Computed values

compound	symmetry	system	method	remark	result	expt.
PdGeAs	F-43m	-	LDA	-	density 7.894 g/cm3; mean NN distance 2.589 angstrom; a-axis lattice constant 5.978 angstrom; avg. NN distance at the Pd site (8 neighbors) 2.589 angstrom	-
HfZrCN	P3m1	under uniaxial strain of +1.2% in the [1-100] direction	PET-OMat-S (machine-learned potential)	-	mean atomic volume 12.5 Å3/atom	-
Sc3AlN4	Cmmm	+1.6% biaxial strain in the (001) plane	PBEsol	-	a-axis lattice constant 6.273 angstrom; length of lattice vector b 8.944 angstrom; c-axis length 3.077 angstrom; density 4.191 g/cm3; mean NN distance 2.179 angstrom; shortest Sc nearest-neighbour distance 2.197 angstrom	-
PbSnSSe	Amm2	P = 6 GPa	PET-OMat-S (machine-learned potential)	-	mean atomic volume 24.1 Å3/atom	-
SrCu2O3	Cmmm	P = 4.5 GPa	r2SCAN	-	mean atomic volume 12.6 Å3/atom	-
ordered Cd0.5Zn0.5O	P3m1	-1.2% biaxial strain parallel to (0001)	PBE	-	mean atomic volume 14.5 Å3/atom	-
InTe2	P-3m1	-	PW91	-	density of states within about 0.2 eV of the Fermi energy 0.603 states/eV per atom	-
Li4CaMgSi2	R3m	+1% biaxial strain parallel to (0001)	PBEsol	-	mean atomic volume 18.0 Å3/atom	-
TiWN2	R-3m	P = 1.5 GPa	PBEsol	-	mean atomic volume 9.7 Å3/atom	-
SnCdZn2O4	Pm	-	PBEsol	doubtful	hole effective mass (harmonic mean over directions) 1.454 m0	-
PbGe	F-43m	-	LDA	-	mean atomic volume 31.2 Å3/atom	-
TiO2	P3221	under uniaxial strain of -1.6% in the [1-100] direction	PET-MAD-S 1.6 (machine-learned potential)	-	mean atomic volume 19.7 Å3/atom	unstrained TiO2 (P42/mnm): volume = 10.40 Å³/atom (diffraction)
Ga5AlN6	P3m1	-1% biaxial strain in the (0001) plane	PBEsol+D3(BJ)	-	electron effective mass 0.20 m0	-
half-Heusler TiNiSn	F-43m	-	PBEsol	-	bulk modulus 140 GPa	bulk modulus = 124.9 GPa
PbFe2SnO6	Fm-3m	-	PET-OMat-S (machine-learned potential)	-	mean atomic volume 12.0 Å3/atom	-
Zr2Mo5CrN8	P2/m	P = 9 GPa	WC	-	density of states within about 0.4 eV of the Fermi energy 0.452 states/eV per atom	-